Simulation summary

Formula & Space group & Case & Method & Remark & Atomic volume [Å³ per atom] & measured \\
\hline
Zn5Se2Te3 & R3m, rhombohedral & (10-10) biaxial strain, ε = -2% & Stillinger-Weber (force field) & - & 25.5 & - \\
Al8NiCuMo2 & P4/mmm, tetragonal & - & SevenNet-l3i5 (machine-learned potential) & - & 17.5 & - \\
Sn2Cu3Ni3 & Pm, monoclinic & (001) biaxial strain, ε = -3% & DFT (LDA) & - & 12.4 & - \\
B20 AlPt & - & - & LAK & - & 14.7 & - \\
CoCdO2 & P-4m2, tetragonal & - & RPBE & not the ground state & 14.7 & - \\
AlGaN2 & P3m1, trigonal & (0001) biaxial strain, ε = +1.2% & DFT-PBE & - & 11.4 & - \\
rutile MgF2 & - & - & PET-OMAD-S (machine-learned potential) & - & 11.0 & volume 10.73 Å³/atom (diffraction) \\
MnHg2Pb2 & Fmmm & - & MACE-MPA-0 (machine-learned potential) & - & 27.8 & - \\
GaScO3 & R32, rhombohedral & - & PET-OMAD-S (machine-learned potential) & - & 10.6 & - \\
AgCaP & P-62m & - & DFT-PBEsol & - & 19.1 & volume 19.93 Å³/atom (diffraction) \\
SnGe & P3m1, trigonal & (0001) biaxial strain, ε = +2.4% & GFN1-xTB (tight binding) & - & 29.4 & - \\
NaCl-type ScSb & - & - & rev-vdW-DF2 & - & 25.5 & volume 25.05 Å³/atom (diffraction) \\
AlNi2As & Pmn21, orthorhombic & (001) biaxial strain, ε = +1.6% & PET-OMAD-S (machine-learned potential) & - & 13.1 & - \\
CdZnTe2 & R3m, rhombohedral & (0001) biaxial strain, ε = +1.5% & MACE-MPA-0 (machine-learned potential) & - & 33.9 & - \\
Sn3TeSe3S2 & R3 & - & DFT-PBEsol & - & 26.0 & - \\
TiHfMg4O8 & P2221, orthorhombic & (001) biaxial strain, ε = +0.8% & DFT-PBEsol & - & 11.2 & - \\
GaPO4 & I-4, tetragonal & +3.6% [110] uniaxial strain & DFT (LDA) & - & 13.6 & unstrained GaPO4 (P3121): volume 12.74 Å³/atom (293 K, diffraction) \\
SnGe2O6 & C2, monoclinic & (001) biaxial strain, ε = -2.4% & PET-OMat-S (machine-learned potential) & - & 15.1 & - \\
Ga3PAs2 & Imm2, orthorhombic & - & PET-OMAD-S (machine-learned potential) & - & 21.8 & - \\
TaVCSi & R3m, rhombohedral & (0001) biaxial strain, ε = -1.2% & DFT-PBE & - & 12.9 & - \\
GaScYN3 & I4mm, tetragonal & - & MACE-MPA-0 (machine-learned potential) & - & 12.8 & - \\
Cd5ZnS6 & P3m1 & +0.5% biaxial strain in the (0001) plane & CHGNet 0.3.0 (machine-learned potential) & - & 25.3 & - \\
TiSnBa2O6 & P4/mmm, tetragonal & under an applied pressure of 16 GPa & PET-MAD-S 1.6 (machine-learned potential) & - & 12.4 & - \\
PdSe & P42/m, tetragonal & -1% [100] uniaxial strain & MACE-MPA-0 (machine-learned potential) & - & 20.9 & unstrained PdSe (P42/mbc): volume 19.50 Å³/atom (153 K, diffraction) \\